{"compound": "RhCo11", "space_group": "Pmm2, orthorhombic", "system": "at 15 GPa", "method": "DFT (PBEsol)", "distance from Co to its farthest first-shell neighbor [angstrom]": 2.478, "change in cell volume [%]": -5.386}
{"compound": "hafnon (HfSiO4)", "system": "+1.5% shear strain between [110] and [001]", "method": "DFT (PBEsol)", "energy relative to the unstrained structure [meV per atom]": 0.849, "shear stress τ [GPa]": 1.683}
{"compound": "Fe2Sb", "space_group": "P4/nmm, tetragonal", "method": "r2SCAN meta-GGA", "volume per atom [Å³ per atom]": 16.3}
{"compound": "LiMgPtSn", "space_group": "F-43m", "method": "DFT (PBEsol)", "ρ_calc [g/cm3]": 8.681, "average distance from each atom to its closest neighbor [angstrom]": 2.778, "lattice constant a [angstrom]": 6.415, "average Pt-site bond length (8 nearest neighbors) [angstrom]": 2.778, "measured": "a = 6.397 Å (diffraction)"}
{"compound": "Hf2ZrGeO8", "space_group": "C222", "method": "r2SCAN meta-GGA", "remark": "doubtful: it includes the strain energy of another functional's geometry", "formation enthalpy [eV per atom]": -3.28}
{"compound": "Ba3AsPO8", "space_group": "R3m, rhombohedral", "system": "+3% uniaxial strain along [0001]", "method": "r2SCAN meta-GGA", "theoretical Eg^dir [eV]": 5.282}
{"compound": "CdAg2Sn", "space_group": "F-43m, cubic", "method": "PET-OMat-S (machine-learned potential)", "remark": "without LO-TO splitting", "highest phonon wavenumber at q = 0 (without LO–TO splitting) [cm^-1]": 103}
{"compound": "β-Zn2V2O7", "space_group": "C2/m, monoclinic", "system": "-3.6% uniaxial strain along [100]", "method": "GW (G₀W₀@PBE)", "theoretical VBM–CBM gap [eV]": 3.51}
{"compound": "WHfV2O8", "space_group": "Cmmm, orthorhombic", "system": "spins alternating (001) planes", "method": "DFT-LDA", "ρ_calc [g/cm3]": 7.776, "average distance from each atom to its closest neighbor [angstrom]": 1.940}
{"compound": "rock-salt GaSb", "method": "DFT (PBE)", "ρ_calc [g/cm3]": 6.545, "average distance from each atom to its closest neighbor [angstrom]": 2.896, "lattice constant a [angstrom]": 5.792, "average Ga-site bond length (6 nearest neighbors) [angstrom]": 2.896, "measured": "GaSb (sphalerite, F-43m): density 5.619 g/cm³"}
{"compound": "Fe3Co2Ni7", "space_group": "Amm2", "system": "+2% uniaxial strain along [001]", "method": "MEAM (force field)", "energy relative to the unstrained structure [meV per atom]": 3.096, "applied uniaxial stress (σ > 0 for tension) [GPa]": 4.296}
{"compound": "L12 ZrAl3", "space_group": "Pm-3m, cubic", "method": "r2SCAN meta-GGA", "compression modulus [GPa]": 112}